{"formula": "AsGdPt", "sg": "P-6m2", "xc": "DFT (r2SCAN)", "enthalpy of formation [eV per atom]": -1.3}
{"formula": "TiHg", "sg": "P4/nmm", "case": "no spin", "xc": "DFT (r2SCAN)", "average volume per atom [A^3/atom]": 19, "experimental value": "TiHg (P4/mmm): volume = 18.29 Å³/atom (diffraction)"}
{"formula": "germania", "sg": "Imma", "xc": "hybrid DFT (HSE06)", "computed smallest direct band-gap energy Eg,dir [eV]": 4.75, "density [g/cm3]": 3.91, "experimental value": "GeO2 (phase not stated): density = 4.25 g/cm³; GeO2 (rutile, P42/mnm): band gap = 4.6 eV (single crystal, spectroscopic ellipsometry)"}
{"formula": "Cu2S4TlV", "sg": "I-4", "xc": "DFT (r2SCAN)", "magnetic moment [Bohr magnetons per atom]": 0.0}
{"formula": "Ge4Mn8Sc", "sg": "P6/mmm", "xc": "DFT (r2SCAN)", "density [g/cm3]": 6.75, "decomposition energy (negative if stable) [meV atom⁻¹]": 144, "cohesive energy of the solid [eV per atom]": 3.64, "electronic DOS g(EF) [per eV per atom]": 0.41}
{"formula": "zeta-C3V4", "xc": "DFT (PBE)", "density [g/cm3]": 5.80, "decomposition energy (negative if stable) [meV atom⁻¹]": 63, "cohesive energy of the solid [eV per atom]": 6.93, "electronic DOS g(EF) [per eV per atom]": 0.44}
{"formula": "dibarium ferrite", "sg": "C2/c", "xc": "DFT (r2SCAN)", "computed band gap [eV]": 2.4}
{"formula": "TlMo6Se6S2", "sg": "R-3", "xc": "DFT (r2SCAN)", "remark": "the magnetic order is undecided", "magnetic moment [Bohr magnetons per atom]": 0.1}
{"formula": "BaCoO5Y2", "sg": "Immm", "xc": "r²SCAN+U", "average volume per atom [A^3/atom]": 14, "experimental value": "BaCoO5Y2 (Pnma): volume = 13.78 Å³/atom (diffraction)"}
{"formula": "GaNaPRh2", "sg": "I4mm", "xc": "PBEsol, fully quasi-harmonic", "PBEsol orientation-averaged coefficient of linear thermal expansion α at room temperature in the full quasiharmonic approximation [×10⁻⁶ K⁻¹]": 11.5}
{"formula": "B2Co5Gd2", "sg": "R-3m", "xc": "DFT (r2SCAN)", "maximum magnetic moment on an individual atom [μB]": 7.36, "magnetic polarization J [T]": 1.13, "absolute spin polarisation at the Fermi level [%]": 58}
{"formula": "Sr2SeS", "sg": "R-3m", "xc": "HSEsol", "magnetic moment [Bohr magnetons per atom]": 0.0}
{"formula": "FeO6Y3", "sg": "Amm2", "xc": "DFT (r2SCAN)", "enthalpy of formation [eV per atom]": -3.3}
{"formula": "CaF6Fe", "sg": "Cc", "xc": "r²SCAN+U", "remark": "the magnetic order is undecided", "magnetic moment [Bohr magnetons per atom]": 0.5}
{"formula": "CsPaSe3", "sg": "P6_3/mmc", "xc": "r²SCAN+rVV10", "average volume per atom [A^3/atom]": 35}
{"formula": "cubic zinc cyanide", "sg": "P-43m", "xc": "DFT (r2SCAN)", "magnetic moment [Bohr magnetons per atom]": 0.0}
{"formula": "double perovskite barium calcium tungstate", "sg": "Fm-3m", "xc": "hybrid DFT (HSE06)", "computed smallest direct band-gap energy Eg,dir [eV]": 4.37, "density [g/cm3]": 6.67, "experimental value": "Ba2CaWO6 (I4/m): optical gap = 3.6 eV (at room temperature, from the onset of optical absorption)"}
{"formula": "PbTe2Tl2", "sg": "Cm", "xc": "r²SCAN+rVV10", "computed smallest direct band-gap energy Eg,dir [eV]": 0.88}
{"formula": "RbPbCl3", "sg": "P4/mbm", "xc": "hybrid DFT (HSE06)", "computed smallest direct band-gap energy Eg,dir [eV]": 4.36}
{"formula": "KLi2As", "sg": "Pmmn", "xc": "DFT (r2SCAN)", "density [g/cm3]": 2.28, "decomposition energy (negative if stable) [meV atom⁻¹]": -11, "cohesive energy of the solid [eV per atom]": 2.44}
{"formula": "Al3Fe4Mn", "sg": "P4/mmm", "xc": "DFT (PBEsol)", "average volume per atom [A^3/atom]": 11}
{"formula": "B2KO6Ta", "sg": "R-3", "xc": "DFT (r2SCAN)", "magnetic moment [Bohr magnetons per atom]": 0.0}
{"formula": "Al2AsO6Tl", "sg": "P-3", "xc": "r²SCAN+rVV10", "shear modulus of elasticity [GPa]": 39, "E [GPa]": 94.7}
{"formula": "B4CScTa4", "sg": "Immm", "xc": "DFT (PBE)", "magnetic moment [Bohr magnetons per atom]": 0.0}
{"formula": "BrCl2CrCs", "sg": "I4/mcm", "xc": "r²SCAN+U+rVV10", "average volume per atom [A^3/atom]": 27}
{"formula": "BeCoNa2O4", "sg": "Pc", "xc": "DFT (r2SCAN)", "maximum magnetic moment on an individual atom [μB]": 2.96, "magnetic polarization J [T]": 0.00, "energy gain of the FM state over the most stable alternative spin configuration [meV per magnetic atom]": -25}
{"formula": "Ca2KPt2", "sg": "I4/mmm", "xc": "DFT (r2SCAN)", "magnetic moment [Bohr magnetons per atom]": 0.0}
{"formula": "FeGeNb4", "sg": "P4/mcc", "xc": "DFT (r2SCAN)", "magnetic moment [Bohr magnetons per atom]": 0.0}
{"formula": "YZnPO", "sg": "R-3m", "xc": "DFT (r2SCAN)", "incompressibility [GPa]": 108}
{"formula": "Cl2Fe2O5Sr3", "sg": "I4/mmm", "xc": "DFT (r2SCAN)", "shear modulus of elasticity [GPa]": 44, "E [GPa]": 109}
{"formula": "B2PdS4", "sg": "I4/m", "xc": "r²SCAN+rVV10", "computed smallest direct band-gap energy Eg,dir [eV]": 1.87}
{"formula": "double perovskite NiO6RuY2", "xc": "DFT (r2SCAN)", "density [g/cm3]": 6.41, "decomposition energy (negative if stable) [meV atom⁻¹]": 4, "cohesive energy of the solid [eV per atom]": 6.17}